L12 PtNi3 (No. 221), under biaxial strain of +2% in the (111) plane by MEAM (force field) -> volume 12.3 Å³ per atom
Au2CdPbS3Te (No. 8) by GGA-PBEsol -> volume 26.5 Å³ per atom
Fe2Ni3Cu (No. 123), under biaxial strain of +1.5% in the (110) plane by GGA-PBEsol -> volume 10.9 Å³ per atom
NiAg2In3 (No. 156) by MACE-MPA-0 (machine-learned potential) -> volume 20.4 Å³ per atom
SiBr3At (No. 31) by rev-vdW-DF2 -> volume 37.1 Å³ per atom
Mn4FePtNi4 (No. 99) by r²SCAN -> volume 12.7 Å³ per atom
KCaSbBr2Cl4 (No. 5) by GGA-PBEsol -> volume 32.9 Å³ per atom
Na2CuF4 (P21/c), +2.4% biaxial strain in the (010) plane by PET-OMat-S (machine-learned potential) -> volume 13.2 Å³ per atom; vs expt.: unstrained Na2CuF4 (P21/c): volume = 12.26 Å³/atom (diffraction)
In6GaAs7 (No. 146) by GGA-PBEsol -> volume 27.3 Å³ per atom
ZrCu2Si (No. 194) by r²SCAN -> volume 14.6 Å³ per atom
W6CoPtNi4 (No. 38) by PET-OMat-S (machine-learned potential) -> volume 13.7 Å³ per atom
Ir4Zn3Sn (No. 139) by LDA -> volume 13.9 Å³ per atom
HgAl2Po4 (No. 82) by GAM -> volume 39.8 Å³ per atom
La2Ag3Ni (No. 25) by GGA-PBEsol -> volume 22.5 Å³ per atom
Pb5Se5O (C2/m) by GFN1-xTB (tight binding) -> volume 24.7 Å³ per atom
Cr3Co4Si (I4/mmm) by PET-OMat-S (machine-learned potential) -> volume 11.4 Å³ per atom